Hg2SeTe (R3m) | DFT-PBEsol | average volume per atom 32.6 Å³ per atom
TaSiC2 (No. 156), +2.4% isotropic strain within the (0001) plane | DFT-PBEsol | average volume per atom 12.5 Å³ per atom
Pd (No. 225) | DFT-r2SCAN | average volume per atom 15.0 Å³ per atom [measured: volume 14.75 Å³/atom (diffraction)]
NiAs-type CrAs (P63/mmc) | DFT (LDA) | average volume per atom 14.9 Å³ per atom [measured: CrAs (Pnma): volume 15.57 Å³/atom (diffraction)]
Sr3P4 (No. 43), +3% [001] uniaxial strain | PET-OMAD-S (machine-learned potential) | average volume per atom 25.5 Å³ per atom [measured: unstrained Sr3P4 (Fdd2): volume 25.90 Å³/atom (diffraction)]
fluorite CaF2 | DFT-PBEsol | average volume per atom 13.3 Å³ per atom [measured: volume 13.59 Å³/atom (298 K, diffraction)]
GeZrO4 (No. 115) | DFT-r2SCAN | average volume per atom 10.7 Å³ per atom [measured: GeZrO4 (I41/a): volume 10.41 Å³/atom (diffraction)]
PbHfBa2O6 (No. 123) | DFT-r2SCAN | average volume per atom 15.1 Å³ per atom
Al2GaPAs2 (No. 156) | GFN1-xTB (tight binding) | average volume per atom 22.1 Å³ per atom
V (No. 229), 5 GPa | DFT-PBEsol | average volume per atom 12.7 Å³ per atom [measured: V (Im-3m) at ambient pressure: volume 13.72 Å³/atom (diffraction)]
CrNb2Hf2N5 (No. 139), -1.2% isotropic strain within the (001) plane | PET-OMat-S (machine-learned potential) | average volume per atom 10.8 Å³ per atom
ZnMg3O4 (No. 221) | PET-OMat-S (machine-learned potential) | average volume per atom 9.8 Å³ per atom
Mg3CdS3Se (No. 156) | DFT-PBEsol | average volume per atom 23.9 Å³ per atom
Li16Nb2N8O (R-3), +1.5% biaxial strain in the (11-20) plane | PET-OMat-S (machine-learned potential) | average volume per atom 10.0 Å³ per atom
PbGe3Si2N8 (No. 6), -1.2% [010] uniaxial strain | PET-MAD-S 1.6 (machine-learned potential) | average volume per atom 12.4 Å³ per atom
Sr2ScTaO6 (C2/c), +0.5% biaxial strain in the (001) plane | DFT-PBEsol | average volume per atom 13.0 Å³ per atom
BaMgSe2O7 (Ama2) | DFT-PBE | average volume per atom 13.7 Å³ per atom
Cd2SSe (No. 166) | PET-OMat-S (machine-learned potential) | average volume per atom 22.3 Å³ per atom
V2ScN2Br (No. 187), +3% [1-100] uniaxial strain | PET-OMat-S (machine-learned potential) | average volume per atom 13.6 Å³ per atom
CsB2C6 (No. 38) | DFT-PBE | average volume per atom 15.6 Å³ per atom
Mo2SSe3 (No. 156), +1% isotropic strain within the (0001) plane | PET-OMAD-S+D3(BJ) (machine-learned potential) | average volume per atom 18.3 Å³ per atom
Fe13Er3C2 (No. 191) | DFT-PBE | average volume per atom 13.0 Å³ per atom
smithsonite (ZnCO3), -1% isotropic strain within the (10-10) plane | DFT-PBE | average volume per atom 9.7 Å³ per atom [measured: unstrained ZnCO3 (R-3c): volume 9.39 Å³/atom (diffraction)]
SnGe9 (Imm2) | CHGNet 0.3.0 (machine-learned potential) | average volume per atom 25.0 Å³ per atom